Calculated properties

BH3O3 (P3_2) by r²SCAN+rVV10 => volume 8.7 A^3/atom [experiment: volume = 9.79 Å³/atom (297 K, diffraction)]
MoNb2Ta (F-43m) by r2SCAN => volume 17.3 A^3/atom
PtRh3Te8 (C2/m) by r²SCAN+rVV10 => volume 24.2 A^3/atom
F3OV (Pca2_1) by r²SCAN+rVV10 => volume 13.9 A^3/atom [experiment: F3OV (P21/c): volume = 13.02 Å³/atom (183 K, diffraction)]
Ca5Cu4Mg (C2/m) by r2SCAN => volume 26.8 A^3/atom
I2PdSe6 (P-1) by r²SCAN+rVV10 => volume 28.6 A^3/atom
Cs3Mg2PaS6 (C2/m) by r²SCAN+rVV10 => volume 26.7 A^3/atom
Ca2O7Ta2 (Cmcm) by r2SCAN => volume 13.4 A^3/atom [experiment: Ca2O7Ta2 (Fd-3m): volume = 12.67 Å³/atom (diffraction)]
C24H24MnN6O4 (P-1) by r²SCAN+rVV10 => volume 8.8 A^3/atom
C22H14Cl2O (Pc) by r²SCAN+rVV10 => volume 10.5 A^3/atom
Mg3Pt2Zn2 (C2/m) by r2SCAN => volume 15.7 A^3/atom
AgCu7 (R-3m) by r2SCAN => volume 12.3 A^3/atom
C14H12F2O8Zn (C2/c) by r²SCAN+rVV10 => volume 9.3 A^3/atom
Ag4SbSe4 (C2/m) by r²SCAN+rVV10 => volume 22.2 A^3/atom
Pt4Sc2SiSn (Amm2) by r2SCAN => volume 17.3 A^3/atom
Ba3HN3Si (Cmce) by r2SCAN => volume 18.8 A^3/atom
Sc8Sn2Te (C2/m) by r2SCAN => volume 23.7 A^3/atom
BaEr2S4 (Pnma) by r2SCAN => volume 25.2 A^3/atom [experiment: volume = 24.88 Å³/atom (100 K, diffraction)]
Co2Sc2Zn (C2/c) by r2SCAN => volume 15.7 A^3/atom
AuGeSc (F-43m) by r2SCAN => volume 20.2 A^3/atom [experiment: AuGeSc (P63mc): volume = 18.34 Å³/atom (diffraction)]
Ca4GaSi3 (Pmm2) by r2SCAN => volume 24.4 A^3/atom
AgIn2La8 (Immm) by r2SCAN => volume 32.4 A^3/atom
KCa2NpO6 (R3) by r2SCAN => volume 15.8 A^3/atom
Sc2TiZnN (P4/mmm) by r2SCAN => volume 15.7 A^3/atom
Ca2Co2GeN (Immm) by r2SCAN => volume 17.2 A^3/atom
scheelite LaNbO4 by r2SCAN => volume 14.2 A^3/atom [experiment: LaNbO4 (C2/c): volume = 13.85 Å³/atom (diffraction)]
CeGe2Ni2Sc (P-3m1) by r2SCAN => volume 17.6 A^3/atom
Al3FeZr2 (R-3m) by r2SCAN => volume 17.0 A^3/atom
MgMn2Ni9 (P4/mmm) by r2SCAN => volume 11.3 A^3/atom
CsRbSeSiTe2 (C2/m) by r²SCAN+rVV10 => volume 39.7 A^3/atom
C19H25NO8 (P1) by r²SCAN+rVV10 => volume 8.9 A^3/atom
Fe3Ge2In (P6/mmm) by r2SCAN => volume 15.6 A^3/atom